1. Cs2NaSbO4 (I-4): revM11 calculated minimum vertical band gap 9.714 eV
2. CaY2O4 (Fd-3m): DFT-LDA calculated minimum vertical band gap 4.209 eV
3. Al₄CO₄ (Cmc2₁, orthorhombic), (001) in-plane biaxial strain of +2%, no out-of-plane cell relaxation: M06-HF calculated minimum vertical band gap 10.12 eV
4. Cs₃K₂AuBi₂ (R3̄m, rhombohedral): hybrid DFT (HSE06) calculated minimum vertical band gap 1.289 eV
5. Ag₂MgSiO₄ (I4̄, tetragonal), pressurized to 2 GPa: hybrid DFT (HSE06) calculated minimum vertical band gap 2.824 eV
6. Sr₂ZrTiN₄ (P4mm, tetragonal): DFT-LDA calculated minimum vertical band gap 0.774 eV
7. CdZnSSe (P63mc), on the lattice of MgZnSSe: DFT (r2SCAN) calculated minimum vertical band gap 1.891 eV [measured: Cd0.5Zn0.5S0.5Se0.5 (wurtzite, P63mc): band gap 2.43 eV (film, 300 K, optical transmission)]
8. C₂F₆Se (P2₁/m, monoclinic): evGW0@r²SCAN calculated minimum vertical band gap 6.714 eV
9. ScOI (C2/m, monoclinic): rVV10 calculated minimum vertical band gap 1.972 eV
10. Sr₂MgO₂I₂ (C2/m, monoclinic), (001) in-plane biaxial strain of +2%, no out-of-plane cell relaxation: DFT (PBEsol) calculated minimum vertical band gap 3.286 eV
11. Sr₂SnO₄ (P4₂/ncm, tetragonal), ε_biax = +3.6% in the (001) plane: DFT (PBEsol) calculated minimum vertical band gap 2.608 eV [measured: unstrained Sr2SnO4 (Cmce): optical gap 4.6 eV (roughly, at an unstated temperature, by optical absorption)]
12. Zn₂STe (I4̄2d, tetragonal): DFT (r2SCAN) calculated minimum vertical band gap 2.002 eV
13. ZnGaNO (Pca2₁, orthorhombic), uniaxially strained by +3% along [100]: hybrid DFT (HSE06) calculated minimum vertical band gap 2.568 eV
14. C₁₂H₁₂Se₄ (C2/m, monoclinic), pressurized to 4.5 GPa: HISS+SOC calculated minimum vertical band gap 2.391 eV, directionally averaged hole effective mass (harmonic mean) 0.942 m_0
15. CdZnTe₂ (Pna2₁, orthorhombic), uniaxially strained by -3.6% along [001]: hybrid DFT (HSE06) calculated minimum vertical band gap 1.882 eV
16. SrGa₂P₂ (P6₃/mmc, hexagonal): r²SCAN0 calculated minimum vertical band gap 2.075 eV
17. ZrTiS4 (C2/m): MS-PBEl calculated minimum vertical band gap 0.596 eV
18. Ca₃Hf₂S₇ (I4/mmm, tetragonal): DFT (PBEsol) (remark: doubtful: the gap is so narrow that the bands may be crossed or inverted) calculated minimum vertical band gap 0.675 eV
19. Cd₂Mg₄S₅Se (P3m1, trigonal): hybrid DFT (HSE06) calculated minimum vertical band gap 2.283 eV, directionally averaged hole effective mass (harmonic mean) 0.498 m_0
20. Mg2Pb2S3Se (Cmm2): DFT-LDA calculated minimum vertical band gap 1.016 eV
21. MgZnTe₂ (Pm, monoclinic): hybrid DFT (HSE06) calculated minimum vertical band gap 2.510 eV
22. La₄Ti₃O₁₂ (R3̄, rhombohedral), (0001) in-plane biaxial strain of +1.6%, no out-of-plane cell relaxation: hybrid DFT (HSE06) calculated minimum vertical band gap 4.444 eV [measured: unstrained La4Ti3O12 (R-3): band gap 3.9 eV (powder, diffuse reflectance)]
23. ScAl₃N₄ (R3m, rhombohedral), ε_biax = -1.5% in the (112̄0) plane: DFT (r2SCAN) calculated minimum vertical band gap 3.678 eV
24. BP (P6₃/mmc, hexagonal), ε_biax = -1.5% in the (0001) plane: GFN1-xTB (tight binding) calculated minimum vertical band gap 0.822 eV [measured: BP (F-43m): smallest direct gap 4.25 eV (film, photo- and electroreflectance)]
25. SrPbW₂O₈ (I4̄, tetragonal): GW (G0W0 from r²SCAN) calculated minimum vertical band gap 5.939 eV
26. Bi₃NbO₇ (C222₁, orthorhombic): MN12-SX calculated minimum vertical band gap 3.401 eV
27. Ga₅Al₃TeSe₇ (P3m1, trigonal): HSE06+D3 calculated minimum vertical band gap 1.367 eV, directionally averaged hole effective mass (harmonic mean) 0.272 m_0
28. Zr2TiS3Se3 (R3), +0.5% uniaxial strain along [11-20]: DFT-LDA (remark: doubtful: the gap is so narrow that the bands may be crossed or inverted) calculated minimum vertical band gap 0.583 eV
29. K₂CdCl₄ (C2/m, monoclinic): hybrid DFT (HSE06) calculated minimum vertical band gap 5.397 eV
30. orthorhombic ZnSiN2 (Pna21), +1.8% shear strain between [100] and [010]: hybrid DFT (HSE06) calculated minimum vertical band gap 5.165 eV, median optical excitation energy 10.64 eV, total energy per atom referenced to zero strain 1.427 meV/atom, shearing stress 2.465 GPa
31. AsCl₅ (C2/m, monoclinic), pressurized to 0.5 GPa: r²SCANh calculated minimum vertical band gap 2.243 eV
32. SrSnHf₂O₆ (R3, rhombohedral): DFT (r2SCAN) calculated minimum vertical band gap 3.509 eV